Simulation summary

B3LYP predicts that rock-salt LiBr has a calculated minimum direct band gap of 6.43 eV. When it is measured, the band gap is 7.95 eV (NaCl structure).
B3LYP gives Mo3Bi2O12 (space group #14) (using the r²SCAN-relaxed structure) a calculated minimum direct band gap of 4.10 eV. Experimentally, it has a band gap of 2.88 eV.
G0W0 from r2SCAN gives Li2PbGeS4 (space group I-42m) (on the r2SCAN structure) a calculated minimum direct band gap of 3.63 eV.
B3LYP gives K3B6O10Br (space group #160) a calculated minimum direct band gap of 6.84 eV.
DD-r2SCANH with spin-orbit coupling predicts that PdI2O6 (space group #61) (geometry optimized at the r²SCAN+rVV10 level) has a calculated minimum direct band gap of 3.41 eV.
r2SCAN-L predicts that Na2ZnGe2Se6 (space group I4/mcm) has a calculated minimum direct band gap of 1.65 eV.
revPBE+D3 predicts that calcite-type MgCO3 has a calculated minimum direct band gap of 5.74 eV.
PBEsol-1/2 predicts that Cu3Ba2NaS5 (space group #12) (using the r²SCAN-relaxed structure) has a calculated minimum direct band gap of 1.26 eV.
PBE0 predicts that rhombohedral CsGeBr3 (geometry optimized at the r²SCAN+rVV10 level) has a calculated minimum direct band gap of 2.11 eV.
r2SCANh predicts that Hg3Se2Br2 (space group C2/m) (on the r2SCAN+rVV10 structure) has a calculated minimum direct band gap of 2.46 eV. In the lab, it shows a band gap of 2.22 eV (direct).
HSEsol predicts that InVO4 (space group Cmcm) has a calculated minimum direct band gap of 4.88 eV.
vdW-DF3-opt2 gives Lu7CsS11 (space group #64) a calculated minimum direct band gap of 1.82 eV.
rev-vdW-DF2 gives ZrLa2S5 (space group #62) a calculated minimum direct band gap of 1.09 eV.
B3LYP gives rock-salt RbI (space group Fm-3m) (on the r2SCAN+rVV10 structure) a calculated minimum direct band gap of 5.27 eV. In the lab, it shows a band gap of 6.1 eV (rocksalt).
PBE0 predicts that trigonal NbLiO3 has a calculated minimum direct band gap of 5.95 eV. In the lab, it shows a smallest direct gap of 4.3 eV (single crystal, 298 K, direct transition).
G0W0 from HSE06 gives orthorhombic PbCl2 (geometry optimized at the r²SCAN+rVV10 level) a calculated minimum direct band gap of 5.95 eV. In the lab, it shows a band gap of 4.88 eV (orthorhombic, 298 K).
r2SCAN0 gives zinc-blende CuF a calculated minimum direct band gap of 1.36 eV.
DD-r2SCANH with spin-orbit coupling predicts that orthorhombic SiSe2 (space group #72) (geometry optimized at the r²SCAN+rVV10 level) has a calculated minimum direct band gap of 3.52 eV.
PBE+D3 gives bismuthinite (Bi2S3) (space group #62) a calculated minimum direct band gap of 1.29 eV. Experiment gives Bi2S3 (Pnma) a smallest direct gap of 1.7 eV (electrodeposited film).
QSGW predicts that columbite Nb2CaO6 (using the r²SCAN-relaxed structure) has a calculated minimum direct band gap of 6.93 eV.
HSEsol gives alpha-Cd3P2 (space group #137) a calculated minimum direct band gap of 0.65 eV. In experiments on it, the band gap is 0.56 eV (tetragonal, low temperature, from Kane-model analysis, optical measurements).
r2SCAN0 gives Cs2Sb (space group #62) (geometry optimized at the r²SCAN+rVV10 level) a calculated minimum direct band gap of 1.77 eV.
hybrid DFT (HSE06) gives TaTl3S4 (space group #217) a calculated minimum direct band gap of 3.42 eV. Measurements on it find a band gap of 2.6 eV.
B3LYP predicts that Pb5P3O12Cl (space group #176) has a calculated minimum direct band gap of 5.27 eV.
hybrid DFT (HSE06) predicts that InI (space group #63) has a calculated minimum direct band gap of 1.86 eV.
r2SCANh predicts that scheelite YLiF4 (using the r²SCAN-relaxed structure) has a calculated minimum direct band gap of 10.01 eV. In the lab, YLiF4 (I41/a) shows a band gap of 10.48 eV.
PBE+D3 gives Tl2Te (space group #15) a calculated minimum direct band gap of 0.52 eV.
r2SCAN0 gives β-Na2S2 (space group P63/mmc) a calculated minimum direct band gap of 3.32 eV.
LC-ωPBE gives Hg3Tl2S4 (space group #15) (geometry optimized at the r²SCAN+rVV10 level) a calculated minimum direct band gap of 6.68 eV.
AM05 predicts that KBO2 (space group R-3c) has a calculated minimum direct band gap of 4.27 eV.
hybrid DFT (HSE06) predicts that ScSI (space group #59) has a calculated minimum direct band gap of 2.92 eV.
rev-vdW-DF2 predicts that Mg2GeSe4 (space group Pnma) has a calculated minimum direct band gap of 1.44 eV. In the lab, Mg2GeSe4 (Pnma) shows a band gap of 2.02 eV (orthorhombic, single crystal).